{"compound": "Zn2Si", "space_group": "Fm-3m, no. 225", "method": "PET-MAD-S 1.6 (machine-learned potential)", "volume [Å³ per atom]": 16.9}
{"compound": "barium peroxide (BaO2)", "space_group": "Fm-3m, no. 225", "method": "MACE-MPA-0 (machine-learned potential)", "volume [Å³ per atom]": 20.0, "measured": "BaO2 (I4/mmm): volume 16.33 Å³/atom (diffraction)"}
{"compound": "TaRu3Ge2", "space_group": "P4/mmm", "system": "-0.8% uniaxial strain along [001]", "method": "r2SCAN meta-GGA", "volume [Å³ per atom]": 14.2}
{"compound": "half-Heusler ZrPtSn", "method": "GGA-PBEsol", "volume [Å³ per atom]": 21.2}
{"compound": "hafnium nickel tin (HfNiSn)", "space_group": "P6_3/mmc, no. 194", "method": "GGA-PBEsol", "volume [Å³ per atom]": 17.1, "measured": "HfNiSn (F-43m): volume 18.76 Å³/atom (diffraction)"}
{"compound": "Ta2NbRh9", "space_group": "P-3m1, no. 164", "method": "HSE06 hybrid DFT", "volume [Å³ per atom]": 14.2}
{"compound": "Na3Li2InO4", "space_group": "C2", "method": "r2SCAN meta-GGA", "volume [Å³ per atom]": 14.0}
{"compound": "BaCuSn3", "space_group": "I4mm, no. 107", "method": "GGA-PBEsol", "volume [Å³ per atom]": 26.0}
{"compound": "Pt4Ag", "space_group": "I4/m, no. 87", "method": "GGA-PBEsol", "volume [Å³ per atom]": 15.3}
{"compound": "Ti2CoGa3", "space_group": "P4/mmm", "method": "r2SCAN meta-GGA", "volume [Å³ per atom]": 14.2}
{"compound": "SrCo2O3", "space_group": "Cmmm, no. 65", "method": "CHGNet 0.3.0 (machine-learned potential)", "remark": "doubtful: it relaxed to a cell whose proportions differ from the given one's by over 8%", "volume [Å³ per atom]": 13.8}
{"compound": "Pb2AlNbO6", "space_group": "I4/m, no. 87", "method": "r2SCAN meta-GGA", "volume [Å³ per atom]": 12.1}